Calculated properties

formula & space group & case & experiment & functional & remark & result \\
\hline
zircon-type thulium phosphate & - & - & volume 11.62 Å³/atom (diffraction) & rVV10 & - & cell volume per atom 11.9 A^3/atom \\
Bi2WO6 & Pca21 & - & a = 5.437, b = 16.43, c = 5.458 Å (diffraction, on the paper's own axes) & revTPSS & - & unit-cell edge length a 5.459 Å; cell length b 16.457 Å; unit-cell parameter c 5.454 Å \\
SnZrPd$_2$ & Fm$\bar{3}$m, #225 & - & - & PBE+D3 & - & enthalpy of formation -0.77 eV per atom \\
AlV4S8 & F-43m & - & - & rVV10 & - & spin moment at the V site 0.22 μ_B \\
β-lead(II) fluoride & - & - & band gap 5.0 eV (CaF2 type, approximate) & PBE0 & - & theoretical electronic band gap 6.46 eV \\
phenacite (beryllium silicate) & - & - & a = 12.438, c = 8.231 Å (phenakite) & HSE06+D3 & - & unit-cell edge length a 12.380 Å; unit-cell parameter c 8.189 Å \\
YVO4 & I41/amd & - & volume 13.28 Å³/atom (diffraction) & GGA-PBE & - & cell volume per atom 13.6 A^3/atom \\
copper(II) metaarsenite (CuAs$_2$O$_4$) & P4$_2$/mbc, #135 & - & volume 14.65 Å³/atom (diffraction) & r²SCAN+U & - & cell volume per atom 14.8 A^3/atom \\
half-Heusler BiPdLa & - & - & - & r²SCAN+D3 & - & cell volume per atom 27.2 A^3/atom \\
MgCs$_2$Ge$_3$Se$_8$ & P2$_1$2$_1$2$_1$, #19 & - & band gap 2.04 eV (orthorhombic) & optB86b-vdW & - & theoretical electronic band gap 1.32 eV \\
orthorhombic platinum monogermanide & - & - & formation enthalpy -91 kJ/mol (by direct synthesis calorimetry) & B3LYP & - & enthalpy of formation -0.48 eV per atom \\
ZnErCsTe$_3$ & Cmcm, #63 & - & a = 4.36, b = 16.706, c = 11.534 Å (153 K, diffraction, on the paper's own axes) & GGA-PBEsol & - & unit-cell edge length a 4.329 Å; cell length b 16.776 Å; unit-cell parameter c 11.425 Å \\
Ga$_3$Nb$_5$ & I4/mcm, #140 & - & volume 16.78 Å³/atom (diffraction) & AM05 & - & cell volume per atom 16.4 A^3/atom \\
A-lanthana & - & - & - & HSEsol & - & elastic stiffness coefficient c$_{33}$ 142 GPa; elastic stiffness coefficient c$_{44}$ 69.0 GPa; elastic stiffness coefficient c$_{66}$ 46.7 GPa \\
MoPt2-type Pt$_2$V & Immm, #71 & - & - & RPBE & - & spin moment at the V site 0.00 μ_B \\
LiGaSe2 & Pna21 & on the r2SCAN structure & band gap 3.13 eV (295 K, optical transmittance) & r²SCAN0 & - & theoretical E$_g$^dir 4.16 eV \\
europium diselenide (EuSe$_2$) & I4/mcm, #140 & - & a = 6.396, c = 7.859 Å (tetragonal, single crystal, 273 K, single-crystal X-ray diffraction) & GGA-PBEsol & - & unit-cell edge length a 6.242 Å; unit-cell parameter c 7.497 Å \\
spinel-type potassium tetracyanocadmate & - & - & - & DFT-LDA & - & enthalpy of formation -0.01 eV per atom \\
gallium trichloride (GaCl$_3$) & C2/m, #12 & - & - & optB88-vdW & - & theoretical E$_g$^dir 3.80 eV \\
potassium lead chloride (KPb$_2$Cl$_5$) & P2$_1$/c, #14 & - & shear modulus 14.3 GPa (G66, approximate), Young's modulus 29.9 GPa (single crystal, E1, along axis 1, approximate) & revPBE+D3 & it relaxed far from the starting structure & isotropic shear modulus 12.0 GPa; isotropic Young's modulus 31.1 GPa; ν$_{iso}$ 0.292; elastic stiffness coefficient c$_{11}$ 42.8 GPa; elastic stiffness coefficient c$_{12}$ 19.7 GPa; elastic stiffness coefficient c$_{13}$ 19.6 GPa \\
huanzalaite (magnesium tungstate) & - & - & highest zone-centre phonon 917 cm⁻¹ (Raman spectroscopy) & r²SCAN+D4 & without LO-TO splitting & maximum zone-center phonon frequency (no LO-TO splitting) 926 cm⁻¹ \\
delafossite cuprous chromite & - & - & - & r²SCAN+rVV10 & the highest polar mode's & zone-centre transverse optical phonon frequency 698 cm⁻¹ \\
mullite-type Mn$_2$BiO$_5$ & - & - & - & HSEsol & - & elastic stiffness coefficient c$_{33}$ 312 GPa; elastic stiffness coefficient c$_{44}$ 89.2 GPa; elastic stiffness coefficient c$_{66}$ 76.3 GPa \\
chalcopyrite zinc germanium arsenide & - & - & - & SCAN & - & elastic stiffness coefficient c$_{33}$ 109 GPa; elastic stiffness coefficient c$_{44}$ 56.4 GPa; elastic stiffness coefficient c$_{66}$ 54.9 GPa \\